First-principles data

Cu2ZnSiSe4 (space group Pmn21), at 600 K; DFT (r2SCAN); lattice heat conductivity: 2.3 W m⁻¹ K⁻¹; lattice thermal conductivity κl in the absence of isotopic disorder: 2.3 W m⁻¹ K⁻¹; lattice thermal conductivity at a crystallite size of 100 nm: 1.3 W m⁻¹ K⁻¹; phononic thermal diffusivity: 1.2 mm²/s; CV: 1.92 MJ/(m³ K); anharmonic phonon linewidth as a percentage of phonon frequency (weighted by heat capacity): 5.3
YbOCl (space group R-3m), at 300 K; r²SCAN+rVV10; κL,a: 19 W m⁻¹ K⁻¹; b-axis lattice thermal conductivity: 19 W m⁻¹ K⁻¹; κ_lat (c axis): 1.6 W m⁻¹ K⁻¹
NiGeF6 (space group R-3), at 300 K; r²SCAN+U; κL,a: 8.0 W m⁻¹ K⁻¹; b-axis lattice thermal conductivity: 8.0 W m⁻¹ K⁻¹; κ_lat (c axis): 11 W m⁻¹ K⁻¹
BiLaO4 (space group C2/c), at 300 K; DFT (r2SCAN); lattice heat conductivity: 4.4 W m⁻¹ K⁻¹; lattice thermal conductivity κl in the absence of isotopic disorder: 4.4 W m⁻¹ K⁻¹; lattice thermal conductivity at a crystallite size of 100 nm: 3.1 W m⁻¹ K⁻¹; phononic thermal diffusivity: 1.9 mm²/s; CV: 2.29 MJ/(m³ K); anharmonic phonon linewidth as a percentage of phonon frequency (weighted by heat capacity): 2.4
defect chalcopyrite zinc indium telluride, at 300 K; r²SCAN+rVV10; lattice heat conductivity: 3.5 W m⁻¹ K⁻¹; lattice thermal conductivity κl in the absence of isotopic disorder: 3.6 W m⁻¹ K⁻¹; lattice thermal conductivity at a crystallite size of 100 nm: 2.1 W m⁻¹ K⁻¹; phononic thermal diffusivity: 2.9 mm²/s; CV: 1.20 MJ/(m³ K); anharmonic phonon linewidth as a percentage of phonon frequency (weighted by heat capacity): 1.0; vs experiment: thermal conductivity = 2.1 W/(m K) (300 K)
CoO4V (space group C2/m), at 300 K; r²SCAN+U; κL,a: 21 W m⁻¹ K⁻¹; b-axis lattice thermal conductivity: 28 W m⁻¹ K⁻¹; κ_lat (c axis): 16 W m⁻¹ K⁻¹
CaO2SSn (space group P4mm), at 600 K; DFT (r2SCAN); lattice heat conductivity: 6.4 W m⁻¹ K⁻¹; lattice thermal conductivity κl in the absence of isotopic disorder: 6.5 W m⁻¹ K⁻¹; lattice thermal conductivity at a crystallite size of 100 nm: 4.7 W m⁻¹ K⁻¹; phononic thermal diffusivity: 2.8 mm²/s; CV: 2.30 MJ/(m³ K); anharmonic phonon linewidth as a percentage of phonon frequency (weighted by heat capacity): 3.3
Fe2RbS3 (space group Cmcm), at 600 K; DFT (r2SCAN); lattice heat conductivity: 0.74 W m⁻¹ K⁻¹; lattice thermal conductivity κl in the absence of isotopic disorder: 0.75 W m⁻¹ K⁻¹; lattice thermal conductivity at a crystallite size of 100 nm: 0.70 W m⁻¹ K⁻¹; phononic thermal diffusivity: 0.44 mm²/s; CV: 1.67 MJ/(m³ K); anharmonic phonon linewidth as a percentage of phonon frequency (weighted by heat capacity): 7.6
boron thiophosphate (space group I222), at 300 K; r²SCAN+rVV10; κL,a: 33 W m⁻¹ K⁻¹; b-axis lattice thermal conductivity: 1.0 W m⁻¹ K⁻¹; κ_lat (c axis): 1.4 W m⁻¹ K⁻¹
NASICON-type CsHf2O12P3, at 600 K; DFT (r2SCAN); κL,a: 1.2 W m⁻¹ K⁻¹; b-axis lattice thermal conductivity: 1.2 W m⁻¹ K⁻¹; κ_lat (c axis): 1.3 W m⁻¹ K⁻¹
B2GaNiO6 (space group P-1), at 600 K; r²SCAN+U; κL,a: 7.9 W m⁻¹ K⁻¹; b-axis lattice thermal conductivity: 6.7 W m⁻¹ K⁻¹; κ_lat (c axis): 6.2 W m⁻¹ K⁻¹
ordered BaSe0.25S0.75 (space group Cmmm), at 600 K; r²SCAN+rVV10; κL,a: 2.5 W m⁻¹ K⁻¹; b-axis lattice thermal conductivity: 2.3 W m⁻¹ K⁻¹; κ_lat (c axis): 2.8 W m⁻¹ K⁻¹
ordered W0.5Mo0.5SeS (space group P3m1), at 300 K; r²SCAN+rVV10; κL,a: 81 W m⁻¹ K⁻¹; b-axis lattice thermal conductivity: 81 W m⁻¹ K⁻¹; κ_lat (c axis): 0.97 W m⁻¹ K⁻¹
Hf3N2O3 (space group Cmcm), at 600 K; DFT (r2SCAN); κL,a: 7.8 W m⁻¹ K⁻¹; b-axis lattice thermal conductivity: 5.7 W m⁻¹ K⁻¹; κ_lat (c axis): 8.2 W m⁻¹ K⁻¹
LaNiO4Sr (space group Cmcm), at 300 K; r²SCAN+U; lattice heat conductivity: 3.9 W m⁻¹ K⁻¹; lattice thermal conductivity κl in the absence of isotopic disorder: 3.9 W m⁻¹ K⁻¹; lattice thermal conductivity at a crystallite size of 100 nm: 3.2 W m⁻¹ K⁻¹; phononic thermal diffusivity: 1.4 mm²/s; CV: 2.71 MJ/(m³ K); anharmonic phonon linewidth as a percentage of phonon frequency (weighted by heat capacity): 3.9
Al2BeS4 (space group I-42m), at 300 K; DFT (r2SCAN); κL,a: 27 W m⁻¹ K⁻¹; b-axis lattice thermal conductivity: 27 W m⁻¹ K⁻¹; κ_lat (c axis): 28 W m⁻¹ K⁻¹
pyrochlore cadmium pyrotantalate, at 300 K; DFT (r2SCAN); lattice heat conductivity: 2.1 W m⁻¹ K⁻¹; lattice thermal conductivity κl in the absence of isotopic disorder: 2.1 W m⁻¹ K⁻¹; lattice thermal conductivity at a crystallite size of 100 nm: 2.0 W m⁻¹ K⁻¹; phononic thermal diffusivity: 0.79 mm²/s; CV: 2.60 MJ/(m³ K); anharmonic phonon linewidth as a percentage of phonon frequency (weighted by heat capacity): 6.0
Ca2O8SrV2 (space group R-3), at 300 K; DFT (r2SCAN); κL,a: 1.6 W m⁻¹ K⁻¹; b-axis lattice thermal conductivity: 1.6 W m⁻¹ K⁻¹; κ_lat (c axis): 2.1 W m⁻¹ K⁻¹
Cu2HgS3SiTe (space group Cm), at 300 K; DFT (r2SCAN); κL,a: 0.97 W m⁻¹ K⁻¹; b-axis lattice thermal conductivity: 0.93 W m⁻¹ K⁻¹; κ_lat (c axis): 0.78 W m⁻¹ K⁻¹
lutetium oxyorthosilicate (space group P21/c), at 300 K; DFT (r2SCAN); lattice heat conductivity: 3.8 W m⁻¹ K⁻¹; lattice thermal conductivity κl in the absence of isotopic disorder: 3.8 W m⁻¹ K⁻¹; lattice thermal conductivity at a crystallite size of 100 nm: 2.6 W m⁻¹ K⁻¹; phononic thermal diffusivity: 1.5 mm²/s; CV: 2.46 MJ/(m³ K); anharmonic phonon linewidth as a percentage of phonon frequency (weighted by heat capacity): 2.0; vs experiment: Lu2SiO5 (monoclinic, C2/c): thermal conductivity = 4.9 W/(m K) (single crystal, 303 K, undoped)
NaAlH4 (space group I41/a), at 300 K; DFT (r2SCAN); κL,a: 3.1 W m⁻¹ K⁻¹; b-axis lattice thermal conductivity: 3.1 W m⁻¹ K⁻¹; κ_lat (c axis): 2.4 W m⁻¹ K⁻¹
chalcopyrite CuInSe2 (space group I-42d), at 300 K; DFT (r2SCAN); κL,a: 7.6 W m⁻¹ K⁻¹; b-axis lattice thermal conductivity: 7.6 W m⁻¹ K⁻¹; κ_lat (c axis): 7.9 W m⁻¹ K⁻¹; vs experiment: thermal conductivity = 3.7 W/(m K) (chalcopyrite, 300 K), thermal conductivity = 0.086 W/(cm K) (chalcopyrite)
Er2O4SeSi (space group Pbcm), at 300 K; DFT (r2SCAN); κL,a: 2.4 W m⁻¹ K⁻¹; b-axis lattice thermal conductivity: 3.9 W m⁻¹ K⁻¹; κ_lat (c axis): 2.1 W m⁻¹ K⁻¹
MgFeCrO4 (space group P4122), at 600 K; r²SCAN+U; κL,a: 12 W m⁻¹ K⁻¹; b-axis lattice thermal conductivity: 12 W m⁻¹ K⁻¹; κ_lat (c axis): 13 W m⁻¹ K⁻¹
Ba2Gd(BO3)2Cl (space group P21/m), at 300 K; DFT (r2SCAN); lattice heat conductivity: 1.2 W m⁻¹ K⁻¹; lattice thermal conductivity κl in the absence of isotopic disorder: 1.2 W m⁻¹ K⁻¹; lattice thermal conductivity at a crystallite size of 100 nm: 1.0 W m⁻¹ K⁻¹; phononic thermal diffusivity: 0.66 mm²/s; CV: 1.84 MJ/(m³ K); anharmonic phonon linewidth as a percentage of phonon frequency (weighted by heat capacity): 4.5
FLa3N4Si (space group Pnma), at 300 K; DFT (r2SCAN); κL,a: 2.8 W m⁻¹ K⁻¹; b-axis lattice thermal conductivity: 2.3 W m⁻¹ K⁻¹; κ_lat (c axis): 2.2 W m⁻¹ K⁻¹
CuLa2O6Sn (space group P21/m), at 300 K; DFT (r2SCAN); κL,a: 3.0 W m⁻¹ K⁻¹; b-axis lattice thermal conductivity: 3.4 W m⁻¹ K⁻¹; κ_lat (c axis): 2.1 W m⁻¹ K⁻¹
Cr2VO5 (space group I41/amd), at 300 K; r²SCAN+U; κL,a: 20 W m⁻¹ K⁻¹; b-axis lattice thermal conductivity: 20 W m⁻¹ K⁻¹; κ_lat (c axis): 7.2 W m⁻¹ K⁻¹
Mg2Sn2As3P (space group C2), at 600 K; r²SCAN+rVV10; lattice heat conductivity: 5.4 W m⁻¹ K⁻¹; lattice thermal conductivity κl in the absence of isotopic disorder: 5.5 W m⁻¹ K⁻¹; lattice thermal conductivity at a crystallite size of 100 nm: 2.8 W m⁻¹ K⁻¹; phononic thermal diffusivity: 3.6 mm²/s; CV: 1.52 MJ/(m³ K); anharmonic phonon linewidth as a percentage of phonon frequency (weighted by heat capacity): 2.2
RbLiHfS3 (space group Cmcm), at 600 K; DFT (r2SCAN); κL,a: 1.8 W m⁻¹ K⁻¹; b-axis lattice thermal conductivity: 0.51 W m⁻¹ K⁻¹; κ_lat (c axis): 1.6 W m⁻¹ K⁻¹
CuIn5S8 (space group C2), at 300 K; DFT (r2SCAN); κL,a: 4.5 W m⁻¹ K⁻¹; b-axis lattice thermal conductivity: 5.7 W m⁻¹ K⁻¹; κ_lat (c axis): 4.5 W m⁻¹ K⁻¹
chromium tantalate (space group I41md), at 300 K; r²SCAN+U; κL,a: 15 W m⁻¹ K⁻¹; b-axis lattice thermal conductivity: 15 W m⁻¹ K⁻¹; κ_lat (c axis): 17 W m⁻¹ K⁻¹